compound, symmetry, system, theory, remark, result, lab value
IrPtCu9Al, Imm2, -4.5% biaxial strain in the (001) plane, MACE-MPA-0 (machine-learned potential), -, volume 12.3 Å³/atom, -
monoclinic Ag2Cu2TeO6, "C2/m, #12", -, DFT (r2SCAN), -, maximum local spin moment 0.654 μB, -
tetragonal MgTiO3, "P4mm, #99", -, rSCAN, -, calculated E_gap 3.53 eV, MgTiO3 (R-3): band gap 3.7 eV (298 K)
rhombohedral TiSiC2, "R3m, #160", -, GW (G0W0 from PBE), -, calculated smallest valence-to-conduction band gap at the same k-point 2.004 eV, -
orthorhombic Mg3Ti2O7, "Cmc2_1, #36", "(001) biaxial strain, ε = -1.2%", DFT (PBEsol), -, volume 9.9 Å³/atom, -
cubic CoAl3, "Pm-3m, #221", uniaxial strain ε = -3% along [111], DFT (r2SCAN), doubtful, average vF 5.812 10⁵ m/s, -
ZrGa3, I4/mmm, on the lattice of TaGa3, DFT (PBEsol), -, lowest optical-branch frequency at the BZ center (negative for an imaginary mode) 79.25 1/cm, -
orthorhombic RuNiGe2, "Pmc2_1, #26", -, DFT (r2SCAN), -, enthalpy of formation -0.28 eV atom⁻¹, -
monoclinic ZrTiGe4O12, "C2, #5", "+3.6% shear, axes [001] and [010]", DFT (PBE), -, mean nearest-neighbor separation 1.792 Å; maximum first-shell bond length around germanium 1.807 Å, -
SbO2, Fm-3m, at 16 GPa, LAK, -, DOS(EF) 0.412 states/eV per atom; average vF 4.365 10⁵ m/s, -
Ni3Sb, Pm-3m, -, DFT (PBEsol), -, volume 12.5 Å³/atom, Ni3Sb (Pmmn): volume 13.02 Å³/atom (diffraction)
monoclinic ordered W0.375Mo0.625, "P2/m, #10", -, DFT (r2SCAN), -, volume 15.8 Å³/atom, -
monoclinic CoNi7Ge4Si4, "Pm, #6", "(010) biaxial strain, ε = -1%", SevenNet-0 (machine-learned potential), -, total energy per atom referenced to zero strain 0.463 meV per atom; ⟨σ∥⟩ (tension positive) -0.588 GPa, -
6H-SiC, "P6_3mc, #186", P63mc starting geometry, PET-MAD-S 1.6 (machine-learned potential), doubtful: it includes the strain energy of another functional's geometry, enthalpy of formation -0.34 eV atom⁻¹, "formation enthalpy -65.2 kJ/mol (6H, 298 K)"
monoclinic ordered InP0.375As0.625, "Pm, #6", -, PET-OMat-S+D3(BJ) (machine-learned potential), -, enthalpy of formation -0.17 eV atom⁻¹, -
In2AlPAs2, Imm2, -, GW (G0W0 from PBE), -, calculated E_gap 1.20 eV, -